{"formula": "MoSiC₂", "sg": "R3m, rhombohedral", "xc": "PET-OMat-S (machine-learned potential)", "c44 [GPa]": 57.23, "Poisson's ratio νH in the Hill approximation": 0.352, "polycrystalline longitudinal sound velocity [km/s]": 7.408, "S-wave velocity of the polycrystalline material [km/s]": 3.542, "Debye temperature ΘD from the average sound velocity [K]": 523.4}
{"formula": "ordered In₀.₅Ga₂.₅P₂", "sg": "R3m, rhombohedral", "xc": "SevenNet-0 (machine-learned potential)", "c44 [GPa]": 19.08, "Poisson's ratio νH in the Hill approximation": 0.335, "polycrystalline longitudinal sound velocity [km/s]": 4.381, "S-wave velocity of the polycrystalline material [km/s]": 2.182, "Debye temperature ΘD from the average sound velocity [K]": 259.4}
{"formula": "Rb₂InGaSe₄", "sg": "I4̄2m, tetragonal", "xc": "MACE-MPA-0 (machine-learned potential)", "c44 [GPa]": 6.61, "Poisson's ratio νH in the Hill approximation": 0.263, "polycrystalline longitudinal sound velocity [km/s]": 2.699, "S-wave velocity of the polycrystalline material [km/s]": 1.530, "Debye temperature ΘD from the average sound velocity [K]": 160.1}
{"formula": "Mg₄Zn₄S₅Se₃", "sg": "R3m, rhombohedral", "xc": "SevenNet-0 (machine-learned potential)", "c44 [GPa]": 19.39, "Poisson's ratio νH in the Hill approximation": 0.324, "polycrystalline longitudinal sound velocity [km/s]": 5.045, "S-wave velocity of the polycrystalline material [km/s]": 2.575, "Debye temperature ΘD from the average sound velocity [K]": 302.2}
{"formula": "GaCu2", "sg": "I4/mmm", "xc": "DFT (PBEsol)", "c44 [GPa]": 73.23}
{"formula": "wurtzite GaN", "sg": "P6₃mc, hexagonal", "xc": "MACE-MPA-0 (machine-learned potential)", "c44 [GPa]": 83.61, "Poisson's ratio νH in the Hill approximation": 0.230, "estimated Vickers hardness (empirical correlation) [GPa]": 15.41, "polycrystalline longitudinal sound velocity [km/s]": 6.994, "S-wave velocity of the polycrystalline material [km/s]": 4.139, "Debye temperature ΘD from the average sound velocity [K]": 601.7, "expt.": "C44 = 105 GPa (single crystal, 300 K), Poisson's ratio = 0.23 (wurtzite), microindentation hardness = 12 GPa (300 K), longitudinal speed of sound = 7.8 km/s (from the single-crystal elastic constants), transverse speed of sound = 4.444 km/s (single crystal, average of measured single-crystal elastic constants), Debye temperature = 600 K (298 K)"}
{"formula": "InGa2As2Bi", "sg": "P3m1", "xc": "PET-OMat-S (machine-learned potential)", "c44 [GPa]": 18.71}
{"formula": "CoBr₂", "sg": "P3̄m1, trigonal", "xc": "rev-vdW-DF2", "c44 [GPa]": 6.80, "maximum local spin moment [μB]": 2.409, "Poisson's ratio νH in the Hill approximation": 0.302, "expt.": "ordered moment = 2.8 μB (for Co, neutron diffraction)"}
{"formula": "ordered Ge₀.₅Sn₀.₅O", "sg": "P4mm, tetragonal", "xc": "PET-OMat-S (machine-learned potential)", "c44 [GPa]": 31.26}
{"formula": "TiTaC₂", "sg": "P4/mmm, tetragonal", "xc": "SevenNet-0 (machine-learned potential)", "c44 [GPa]": 97.99, "Poisson's ratio νH in the Hill approximation": 0.295, "polycrystalline longitudinal sound velocity [km/s]": 6.851, "S-wave velocity of the polycrystalline material [km/s]": 3.692, "Debye temperature ΘD from the average sound velocity [K]": 555.8}
{"formula": "CoAgAl₂", "sg": "P4/mmm, tetragonal", "xc": "PET-OMat-S (machine-learned potential)", "c44 [GPa]": 61.75, "Poisson's ratio νH in the Hill approximation": 0.313, "polycrystalline longitudinal sound velocity [km/s]": 5.296, "S-wave velocity of the polycrystalline material [km/s]": 2.764, "Debye temperature ΘD from the average sound velocity [K]": 381.3}
{"formula": "Co3Au", "sg": "Pm-3m", "xc": "DFT (PBEsol)", "c44 [GPa]": 138.1, "maximum local spin moment [μB]": 1.684, "Poisson's ratio νH in the Hill approximation": 0.285, "polycrystalline longitudinal sound velocity [km/s]": 5.264, "S-wave velocity of the polycrystalline material [km/s]": 2.885, "Debye temperature ΘD from the average sound velocity [K]": 417.4}
{"formula": "Ca2GaSbO6", "sg": "P4/mmm", "xc": "r2SCAN meta-GGA", "remark": "doubtful: the cell is unstable against strain in DFT", "c44 [GPa]": 54.34, "Poisson's ratio νH in the Hill approximation": 0.292, "polycrystalline longitudinal sound velocity [km/s]": 7.458, "S-wave velocity of the polycrystalline material [km/s]": 4.045, "Debye temperature ΘD from the average sound velocity [K]": 589.9}
{"formula": "ScTiCN", "sg": "R3m, rhombohedral", "xc": "PET-MAD-S 1.6 (machine-learned potential)", "c44 [GPa]": 171.6}
{"formula": "CdZnGe₂O₆", "sg": "R3, rhombohedral", "xc": "MACE-MPA-0 (machine-learned potential)", "c44 [GPa]": 18.58, "Poisson's ratio νH in the Hill approximation": 0.307, "polycrystalline longitudinal sound velocity [km/s]": 4.969, "S-wave velocity of the polycrystalline material [km/s]": 2.620, "Debye temperature ΘD from the average sound velocity [K]": 390.4}
{"formula": "Pb₃SiS₈", "sg": "R3̄m, rhombohedral", "xc": "PET-OMAD-S (machine-learned potential)", "c44 [GPa]": 16.95, "Poisson's ratio νH in the Hill approximation": 0.284, "polycrystalline longitudinal sound velocity [km/s]": 3.215, "S-wave velocity of the polycrystalline material [km/s]": 1.767, "Debye temperature ΘD from the average sound velocity [K]": 205.4}
{"formula": "rock-salt TiN", "sg": "Fm-3m", "xc": "DFT-LDA", "c44 [GPa]": 180.3, "Poisson's ratio νH in the Hill approximation": 0.229, "polycrystalline longitudinal sound velocity [km/s]": 10.45, "S-wave velocity of the polycrystalline material [km/s]": 6.196, "Debye temperature ΘD from the average sound velocity [K]": 977.0, "expt.": "C44 = 163 GPa (cubic), Poisson's ratio = 0.19 (polycrystal, 298 K), longitudinal speed of sound = 9.4 km/s (Brillouin scattering), transverse speed of sound = 5.72 km/s (Brillouin scattering), Debye temperature = 636 K (B1, calorimetric, computed per mole of metal atoms only, low-temperature specific heat)"}
{"formula": "ZnPtF₆", "sg": "R3̄, rhombohedral", "xc": "PET-OMat-S (machine-learned potential)", "c44 [GPa]": 36.22}
{"formula": "RuNiCuAl", "sg": "P4mm", "xc": "SevenNet-0 (machine-learned potential)", "remark": "doubtful: it relaxed to a cell whose proportions differ from the given one's by over 8%", "c44 [GPa]": 82.26, "Poisson's ratio νH in the Hill approximation": 0.393}
{"formula": "Th5Sb3", "sg": "P63/mcm", "xc": "SevenNet-l3i5 (machine-learned potential)", "c44 [GPa]": 12.84, "Poisson's ratio νH in the Hill approximation": 0.365, "polycrystalline longitudinal sound velocity [km/s]": 3.083, "S-wave velocity of the polycrystalline material [km/s]": 1.421, "Debye temperature ΘD from the average sound velocity [K]": 153.6}
{"formula": "K₂Be₂AsBi", "sg": "P6̄m2, hexagonal", "xc": "PET-OMAD-S (machine-learned potential)", "c44 [GPa]": 15.01}
{"formula": "Cu₂PtNi", "sg": "R3m, rhombohedral", "xc": "MACE-MPA-0 (machine-learned potential)", "c44 [GPa]": 57.80, "Poisson's ratio νH in the Hill approximation": 0.326, "polycrystalline longitudinal sound velocity [km/s]": 4.697, "S-wave velocity of the polycrystalline material [km/s]": 2.387, "Debye temperature ΘD from the average sound velocity [K]": 339.3}
{"formula": "face-centered cubic Pd", "xc": "DFT (PBEsol)", "c44 [GPa]": 78.87, "Poisson's ratio νH in the Hill approximation": 0.379, "polycrystalline longitudinal sound velocity [km/s]": 4.814, "S-wave velocity of the polycrystalline material [km/s]": 2.126, "Debye temperature ΘD from the average sound velocity [K]": 292.4, "expt.": "C44 = 71.73 GPa (fcc, single crystal, 300 K, adiabatic), Poisson's ratio = 0.39 (polycrystal, 295 K), longitudinal speed of sound = 4540 m/s, or 4.54 km/s (fcc, 293 K), transverse speed of sound = 1900 m/s, or 1.9 km/s (fcc), Debye temperature = 275 K (fcc, calorimetric, approximate)"}
{"formula": "ordered HgS₀.₂Se₀.₈", "sg": "I4̄m2, tetragonal", "xc": "Stillinger-Weber (force field)", "c44 [GPa]": 23.86, "Poisson's ratio νH in the Hill approximation": 0.339, "polycrystalline longitudinal sound velocity [km/s]": 3.148, "S-wave velocity of the polycrystalline material [km/s]": 1.555, "Debye temperature ΘD from the average sound velocity [K]": 172.2}
{"formula": "SrFe₂SnO₆", "sg": "P4/mmm, tetragonal", "xc": "PET-OMat-S (machine-learned potential)", "c44 [GPa]": 80.02}
{"formula": "ThCu2Si2", "sg": "P4/nmm", "xc": "PET-MAD-S 1.6 (machine-learned potential)", "c44 [GPa]": 32.99, "Poisson's ratio νH in the Hill approximation": 0.340, "polycrystalline longitudinal sound velocity [km/s]": 4.570, "S-wave velocity of the polycrystalline material [km/s]": 2.252, "Debye temperature ΘD from the average sound velocity [K]": 295.8}
{"formula": "Mg6CdO7", "sg": "R-3m", "xc": "MACE-MPA-0 (machine-learned potential)", "c44 [GPa]": 81.94, "Poisson's ratio νH in the Hill approximation": 0.236, "polycrystalline longitudinal sound velocity [km/s]": 7.939, "S-wave velocity of the polycrystalline material [km/s]": 4.667, "Debye temperature ΘD from the average sound velocity [K]": 710.2}
{"formula": "TiRuTe", "sg": "F4̄3m, cubic", "xc": "r2SCAN meta-GGA", "c44 [GPa]": 58.16, "Poisson's ratio νH in the Hill approximation": 0.333, "polycrystalline longitudinal sound velocity [km/s]": 5.413, "S-wave velocity of the polycrystalline material [km/s]": 2.710, "Debye temperature ΘD from the average sound velocity [K]": 339.8}
{"formula": "InAl2AsSb2", "sg": "P3m1", "xc": "PET-OMAD-S (machine-learned potential)", "c44 [GPa]": 23.27, "Poisson's ratio νH in the Hill approximation": 0.285, "estimated Vickers hardness (empirical correlation) [GPa]": 3.795, "polycrystalline longitudinal sound velocity [km/s]": 4.216, "S-wave velocity of the polycrystalline material [km/s]": 2.312, "Debye temperature ΘD from the average sound velocity [K]": 250.7}
{"formula": "rock salt ZrN", "xc": "r2SCAN meta-GGA", "c44 [GPa]": 124.4, "Poisson's ratio νH in the Hill approximation": 0.252, "polycrystalline longitudinal sound velocity [km/s]": 8.090, "S-wave velocity of the polycrystalline material [km/s]": 4.658, "Debye temperature ΘD from the average sound velocity [K]": 671.3, "expt.": "C44 = 138 GPa (295 K, neutron scattering), Poisson's ratio = 0.25, Debye temperature = 515 K (calorimetric)"}
{"formula": "HgZnSTe", "sg": "P3m1", "xc": "PET-OMAD-S+D3(BJ) (machine-learned potential)", "c44 [GPa]": 13.67, "Poisson's ratio νH in the Hill approximation": 0.397, "polycrystalline longitudinal sound velocity [km/s]": 3.115, "S-wave velocity of the polycrystalline material [km/s]": 1.290, "Debye temperature ΘD from the average sound velocity [K]": 147.9}
{"formula": "YGa₂N₃", "sg": "P3̄m1, trigonal", "xc": "PET-MAD-S 1.6+D3(BJ) (machine-learned potential)", "c44 [GPa]": 97.79, "Poisson's ratio νH in the Hill approximation": 0.296, "polycrystalline longitudinal sound velocity [km/s]": 7.159, "S-wave velocity of the polycrystalline material [km/s]": 3.852, "Debye temperature ΘD from the average sound velocity [K]": 576.9}